DFT (r2SCAN) run on cubic VRhGe (vanadium rhodium germanide) (space group F-43m) finished: Hill-averaged shear modulus GH = 65.91 GPa, VRH-averaged elastic modulus E = 176.9 GPa, single-crystal elastic constant C11 = 247.6 GPa, single-crystal elastic constant C12 = 156.4 GPa, single-crystal elastic constant C44 = 84.35 GPa
r2SCAN+D3(BJ) run on tetragonal ordered ZnSn0.5Si0.5N2 (space group I-4), -2% biaxial strain in the (001) plane finished: frequency of the lowest Γ-point optical mode (negative values denote imaginary frequencies) = 160.7 cm-1, mean clamped-ion dielectric constant = 5.623, directionally averaged long-wavelength refractive index = 2.371
rev-vdW-DF2 run on TiCu2Ga (space group P4/mmm) finished: cell volume per atom = 14 Å^3/atom
DFT (PBEsol) run on tetragonal CsBe4As3 (cesium beryllium arsenide) (space group P4/mmm) finished: bulk modulus = 50 GPa
GFN1-xTB (tight binding) run on tetragonal In2Ga3AlP6 (indium gallium aluminum phosphide) (space group P-4m2) finished: cell volume per atom = 23 Å^3/atom
PET-OMat-S (machine-learned potential) run on wurtzite ZnSe (space group P63mc) finished: cell volume per atom = 24 Å^3/atom [experiment: volume = 22.39 Å³/atom (diffraction)]
DFT (r2SCAN) run on SrHfV2O8 (space group C2/m), -1.5% uniaxial strain along [001] finished: cell volume per atom = 15 Å^3/atom
DFT (r2SCAN) run on tetragonal Ti2ZrVGe2 (titanium zirconium vanadium germanide) (space group P-4m2), -1.5% biaxial strain in the (001) plane, other dimensions held finished: electronic DOS in a window of about ±0.2 eV centered on the Fermi energy = 0.828 states/eV per atom
PET-OMat-S (machine-learned potential) run on In2O3 (space group Pbcn), -1.5% biaxial strain in the (010) plane finished: frequency of the lowest Γ-point optical mode (negative values denote imaginary frequencies) = 94.04 cm-1
PET-OMAD-S (machine-learned potential) run on YLu3Sb2Te2 (space group Cm) finished: formation energy per atom = -1.1 eV/atom
HISS run on tetragonal Mo-Pt-Ni compound MoPtNi2 (space group I4/mmm) finished: electronic DOS in a window of about ±0.2 eV centered on the Fermi energy = 0.449 states/eV per atom, mean magnitude of the group velocity on the Fermi surface = 5.863 10⁵ m/s
DFT (PBEsol) run on tetragonal Ti-Cu-Ni compound TiCu2Ni2 (space group I4/mmm) finished: frequency of the lowest Γ-point optical mode (negative values denote imaginary frequencies) = 140.4 cm-1
PET-OMAD-S (machine-learned potential) run on orthorhombic ordered Zn0.5Hg0.5S0.25Se0.25Te0.5 (space group Cmm2) (remark: without LO-TO splitting) finished: maximum zone-center phonon frequency (no LO-TO splitting) = 260 cm-1
DFT (r2SCAN) run on cubic Nb-Ru-Zn compound NbRu2Zn (space group Fm-3m), at 10 GPa (remark: without LO-TO splitting) finished: maximum zone-center phonon frequency (no LO-TO splitting) = 223 cm-1
MS-PBEl run on Ga4AsSb3 (space group Amm2) (remark: doubtful: the gap is so narrow that the bands may be crossed or inverted) finished: calculated direct gap Eg,dir = 0.020 eV [experiment: GaAs0.25Sb0.75 (alloy, F-43m): band gap = 0.68 eV (polycrystal, 300 K, optical)]
MACE-MPA-0 (machine-learned potential) run on rhombohedral Ti-Pd-Al compound Ti2PdAl3 (space group R-3m), on the lattice of Zr2PdAl3 finished: frequency of the lowest Γ-point optical mode (negative values denote imaginary frequencies) = 74.94 cm-1
PBEsol+D3(BJ) run on triclinic ordered Ba2SnSe0.5S3.5 (space group P1) finished: electron effective mass = 0.43 m0
PET-MAD-S 1.6+D3(BJ) (machine-learned potential) run on tetragonal LiCuInAlTe4 (space group I-4) finished: elastic Debye temperature θD = 193.6 K
OFR2 run on cubic ordered Mg0.75Cd0.25Te (space group P-43m), -1% uniaxial strain along [111] finished: energy relative to the unstrained structure = 0.568 meV/atom, uniaxial tensile stress (negative in compression) = -0.493 GPa
HSE06+D3(BJ) run on ScGeSe3 (space group R-3) finished: calculated bandgap energy = 1.8 eV
r2SCAN+rVV10 run on tetragonal ordered PbSe0.25Te0.75 (space group P4/mmm), +3% biaxial strain in the (110) plane finished: energy relative to the unstrained structure = 21.66 meV/atom, half-trace of the in-plane stress tensor (compression negative) = 3.268 GPa
EAM (force field) run on Zr2TiAu (space group P42/mmc) finished: single-crystal elastic constant C11 = 186.3 GPa, single-crystal elastic constant C12 = 64.87 GPa, single-crystal elastic constant C13 = 72.90 GPa, single-crystal elastic constant C33 = 201.3 GPa, single-crystal elastic constant C44 = 8.76 GPa
DFT (r2SCAN) run on monoclinic Ca5MgSSe5 (space group Cm) finished: cell volume per atom = 25 Å^3/atom
DFT (r2SCAN) run on InGa2P3 (space group C2221) finished: cell volume per atom = 22 Å^3/atom
hybrid DFT (HSE06) run on SrCd2PbTeSe3 (space group Pm) finished: density = 5.723 g cm⁻³, mean nearest-neighbour distance = 2.726 Å, a-axis length = 7.399 Å, unit-cell parameter b = 4.470 Å, c = 7.757 Å, lattice angle β of the conventional cell = 89.93 degrees
MACE-MPA-0 (machine-learned potential) run on hexagonal AgCuAl2O4 (silver copper aluminum oxide) (space group P-6m2), -1.2% biaxial strain in the (0001) plane finished: energy relative to the unstrained structure = 3.505 meV/atom, half-trace of the in-plane stress tensor (compression negative) = -4.416 GPa
DFT (PBEsol) run on trigonal Si3GeSn2 (space group P3m1) finished: cell volume per atom = 25 Å^3/atom
DFT (r2SCAN) run on hexagonal Sc-Ti-Rh compound ScTiRh (space group P-62m) finished: density = 6.011 g cm⁻³, mean nearest-neighbour distance = 2.581 Å, a-axis length = 6.494 Å, c = 4.442 Å, avg. 1NN shell distance (Rh site) = 2.637 Å
DFT (PBEsol) run on cubic ordered FeSn0.5Ge0.5 (space group Fm-3m), on the lattice of Fe2AlGe (remark: without LO-TO splitting) finished: maximum zone-center phonon frequency (no LO-TO splitting) = 299 cm-1
hybrid DFT (HSE06) run on orthorhombic Zr-Ta-Au compound ZrTaAu8 (space group Cmmm) finished: formation energy per atom = -0.1 eV/atom
BEEF-vdW run on tetragonal Zn4Hf4BiSb3 (zinc hafnium bismuth antimonide) (space group I4mm) finished: calculated bandgap energy = 0.0 eV
hybrid DFT (HSE06) run on cubic Sr3InO (strontium indium oxide) (space group Pm-3m), on the lattice of Ba3InO finished: electronic DOS in a window of about ±0.2 eV centered on the Fermi energy = 0.640 states/eV per atom